{"formula": "orthorhombic RhPS", "sg": "Pca2₁", "xc": "DFT (PBE)", "V/N [Å³/atom]": 15.3}
{"formula": "hexagonal LaCo₃B₂", "sg": "P6/mmm", "xc": "r2SCAN meta-GGA", "V/N [Å³/atom]": 11.3}
{"formula": "orthorhombic K₂NaInP₂", "sg": "Ibam", "xc": "DFT (PBE)", "V/N [Å³/atom]": 28.1, "expt.": "volume = 27.34 Å³/atom (diffraction)"}
{"formula": "rhombohedral Gd₃CHSe₂", "sg": "R3m", "xc": "DFT (PBE)", "V/N [Å³/atom]": 19.5}
{"formula": "cubic Ti₆PbBi", "sg": "Pm3̄", "xc": "DFT (PBEsol)", "V/N [Å³/atom]": 17.9}
{"formula": "Lu3BBi", "sg": "Pm-3m", "xc": "r2SCAN meta-GGA", "V/N [Å³/atom]": 23.4}
{"formula": "MnRh", "sg": "Pbcm", "xc": "DFT (PBE)", "V/N [Å³/atom]": 13.7, "expt.": "MnRh (Pm-3m): volume = 14.20 Å³/atom (diffraction)"}
{"formula": "hexagonal LuBeGe", "sg": "P6₃/mmc", "xc": "r2SCAN meta-GGA", "V/N [Å³/atom]": 16.8}
{"formula": "hexagonal LiYbSn", "sg": "P6̄m2", "case": "no spin", "xc": "r2SCAN meta-GGA", "V/N [Å³/atom]": 24.0}
{"formula": "orthorhombic cesium tetrachlorocuprate (Cs₂CuCl₄)", "sg": "Pnma", "xc": "r²SCAN+rVV10", "V/N [Å³/atom]": 31.6, "expt.": "volume = 32.88 Å³/atom (diffraction)"}
{"formula": "hexagonal BaHgO₂", "sg": "P6₃22", "xc": "r2SCAN meta-GGA", "V/N [Å³/atom]": 21.2, "expt.": "volume = 20.59 Å³/atom (diffraction)"}
{"formula": "hexagonal CeNiP", "sg": "P6₃/mmc", "xc": "r2SCAN meta-GGA", "V/N [Å³/atom]": 18.0}
{"formula": "monoclinic H₅O₂I", "sg": "C2/m", "xc": "optB86b-vdW", "V/N [Å³/atom]": 13.1}
{"formula": "orthorhombic TaV₂Co₃Sb₃", "sg": "Imm2", "xc": "DFT (PBE)", "V/N [Å³/atom]": 17.0}
{"formula": "cubic Ne₂LuInF₆", "sg": "Fm3̄m", "xc": "r2SCAN meta-GGA", "V/N [Å³/atom]": 14.9}
{"formula": "rhombohedral GeS₂Br₆F₆", "sg": "R3̄m", "xc": "r²SCAN+D4", "V/N [Å³/atom]": 24.6}
{"formula": "Tm3Au4", "sg": "R-3", "xc": "DFT (PBE)", "V/N [Å³/atom]": 21.8}
{"formula": "rhombohedral RbMnCl₄", "sg": "R3̄", "xc": "r²SCAN+U", "V/N [Å³/atom]": 28.2}
{"formula": "trigonal Ag₂CrO₂", "sg": "P3̄m1", "xc": "r²SCAN+rVV10", "V/N [Å³/atom]": 12.8}
{"formula": "monoclinic Cs₂Ga₂Sn₃O₁₀", "sg": "C2/m", "xc": "r2SCAN meta-GGA", "V/N [Å³/atom]": 13.8}
{"formula": "tetragonal Hf₄CoNi", "sg": "I422", "case": "no spin", "xc": "r2SCAN meta-GGA", "V/N [Å³/atom]": 17.8}
{"formula": "rhombohedral NiMnCr₂O₆", "sg": "R3", "xc": "r2SCAN meta-GGA", "V/N [Å³/atom]": 9.5}
{"formula": "Cs3SnF5", "sg": "Pm", "xc": "r2SCAN meta-GGA", "V/N [Å³/atom]": 25.0}
{"formula": "antifluorite sodium polonide", "xc": "r²SCAN+rVV10", "V/N [Å³/atom]": 34.0}